Calculations on Sr$_2$SnS$_3$F$_2$ (Pnma) with optB88-vdW yield an atomic volume of 21.0 A^3/atom. In experiments on it, the volume is 20.79 Å³/atom (diffraction).

Calculations on Li(H$_2$SeO$_3$)(HSeO$_3$) (Pc) with r2SCAN+rVV10 yield an atomic volume of 10.4 A^3/atom. Experimentally, Li(H2SeO3)(HSeO3) (Pc) has a volume of 10.82 Å³/atom (diffraction).

With AM05, we obtain for GdAs (Fm-3m) an atomic volume of 24.5 A^3/atom. In the lab, it shows a volume of 25.08 Å³/atom (diffraction).

Calculations on Fe2SiO4 (Pnma) with revPBE+D3 (remark: D3 may have made this false) yield an atomic volume of 10.9 A^3/atom. In experiments on it, the volume is 11.01 Å³/atom (diffraction).

Calculations on ZrPd (Cmcm) with OFR2 yield an atomic volume of 18.7 A^3/atom.

With AM05, we obtain for B2 TiOs an atomic volume of 14.3 A^3/atom. As measured, it has a volume of 14.61 Å³/atom (diffraction).

With r2SCAN+rVV10, we obtain for α-Fe$_2$O$_3$ (R$\bar{3}$c) an atomic volume of 9.9 A^3/atom. As measured, it has a volume of 10.09 Å³/atom (diffraction).

Calculations on monoclinic double perovskite Sr$_2$InNbO$_6$ with B3LYP yield an atomic volume of 13.7 A^3/atom. Measurements on Sr2InNbO6 (P21/c) find a volume of 13.36 Å³/atom (diffraction).

With RPBE, we obtain for β-Ga$_2$O$_3$ (C2/m) an atomic volume of 11.3 A^3/atom. When it is measured, the volume is 10.44 Å³/atom (273 K, diffraction).

With RPBE, we obtain for NaNO$_2$ (Imm2) an atomic volume of 15.4 A^3/atom. Measurements on it find a volume of 13.83 Å³/atom (diffraction).

With HSE06, we obtain for alpha-GeS an atomic volume of 21.8 A^3/atom. Measurements on GeS (Pnma) find a volume of 20.54 Å³/atom (diffraction).

Calculations on HfNiSn half-Heusler with MACE-MPA-0 (a learned potential that was trained on PBE), at its own relaxed structure and not DFT's yield an atomic volume of 19.0 A^3/atom. In experiments on it, the volume is 18.77 Å³/atom (diffraction).